Computed values

## monoclinic AgKMgSe2 [C2/m], Ca atom occupying a Mg lattice site, 1-in-6 replacement
HSE06 results
computed widest gap in the density of states around EF: 2.802 eV
computed highest occupied to lowest unoccupied eigenvalue gap: 2.802 eV

## monoclinic AlIn3N6Sc2 [P2/m]
HSE06 results
computed widest gap in the density of states around EF: 2.054 eV
computed highest occupied to lowest unoccupied eigenvalue gap: 2.054 eV

## triclinic As6BGa5 [P1], Si atom occupying a B lattice site, 1-in-4 replacement
HSE06 results
computed widest gap in the density of states around EF: 0.627 eV
computed highest occupied to lowest unoccupied eigenvalue gap: 0.000 eV

## trigonal Ca2CdO3 [P-3m1], Cl atom occupying an O lattice site (next to 3 Ca and 3 Cd), 1-in-12 replacement
HSE06 results
computed widest gap in the density of states around EF: 2.789 eV
computed highest occupied to lowest unoccupied eigenvalue gap: 0.000 eV

## cubic O6Ra2TaTl [Fm-3m], Zn atom occupying a Tl lattice site, 1-in-4 replacement
HSEsol results
computed widest gap in the density of states around EF: 3.199 eV
computed highest occupied to lowest unoccupied eigenvalue gap: 0.000 eV
net μ_spin per cell: 1 Bohr magnetons
largest atomic spin magnetic moment: 0.090 Bohr magnetons

## Ta2VO6 [P42/mnm], Co substituting for V, 1 in 4
PBEsol0 results
remark: not the ground state
computed widest gap in the density of states around EF: 1.982 eV
computed highest occupied to lowest unoccupied eigenvalue gap: 1.982 eV
net μ_spin per cell: 12 Bohr magnetons
largest atomic spin magnetic moment: 2.706 Bohr magnetons

## GaAl5As3Sb3 [Pmm2], Si substituting for Sb (site 1 of 3), 1 in 6
TM results
computed widest gap in the density of states around EF: 0.645 eV
computed highest occupied to lowest unoccupied eigenvalue gap: 0.000 eV

## Zr3N4 [R-3m]
HSE06 results
computed widest gap in the density of states around EF: 1.935 eV
computed highest occupied to lowest unoccupied eigenvalue gap: 1.935 eV
expt.: Zr3N4 (cubic (c-Zr3N4), I-43d): band gap 1.6 eV

## MgO3Si post-perovskite, As atom occupying a Mg lattice site, 1-in-6 replacement
PBEsol results
computed widest gap in the density of states around EF: 3.306 eV
computed highest occupied to lowest unoccupied eigenvalue gap: 0.684 eV
expt.: undoped MgO3Si (enstatite, Pbca): band gap 8.8 eV (300 K, normal-incidence specular reflectance)

## thortveitite-type As2Ca2O7 [C2/m], Sn atom occupying an As lattice site, 1-in-6 replacement
PBEsol results
computed widest gap in the density of states around EF: 3.283 eV
computed highest occupied to lowest unoccupied eigenvalue gap: 0.000 eV

## monoclinic As2BaO6 [C2/c], Sb atom occupying an As lattice site (6-fold site), 1-in-8 replacement
HSEsol results
computed widest gap in the density of states around EF: 5.099 eV
computed highest occupied to lowest unoccupied eigenvalue gap: 5.099 eV

## triclinic BaI4O12Pd [P1]
HSE06 results
computed widest gap in the density of states around EF: 3.939 eV
computed highest occupied to lowest unoccupied eigenvalue gap: 3.939 eV
expt.: band gap 1.97 eV (UV-vis diffuse reflectance)

## orthorhombic HgMgSeTe [Pmm2]
DD-r2SCANH results
computed widest gap in the density of states around EF: 1.514 eV
computed highest occupied to lowest unoccupied eigenvalue gap: 1.514 eV

## NiS6F2 [C2/m], Co substituting for Ni, 1 in 4
HISS results
remark: not the ground state
computed widest gap in the density of states around EF: 2.797 eV
computed highest occupied to lowest unoccupied eigenvalue gap: 2.797 eV
net μ_spin per cell: 9 Bohr magnetons
largest atomic spin magnetic moment: 2.754 Bohr magnetons

## wurtzite-derived BeN2Si
WC results
computed widest gap in the density of states around EF: 5.471 eV
computed highest occupied to lowest unoccupied eigenvalue gap: 5.471 eV

## tetragonal AgGaSe2 [P-4m2], neutral Ag antisite on the Se site, 32-atom host supercell
HSE06 results
computed widest gap in the density of states around EF: 0.443 eV
computed highest occupied to lowest unoccupied eigenvalue gap: 0.000 eV
expt.: undoped AgGaSe2 (I-42d): band gap 1.8 eV